{"compound": "monoclinic Au₂MgF₈", "space_group": "C2/m", "method": "LDA", "average volume per atom [Å³/atom]": 13, "measured": "Au2MgF8 (P21/c): volume 14.02 Å³/atom (diffraction)"}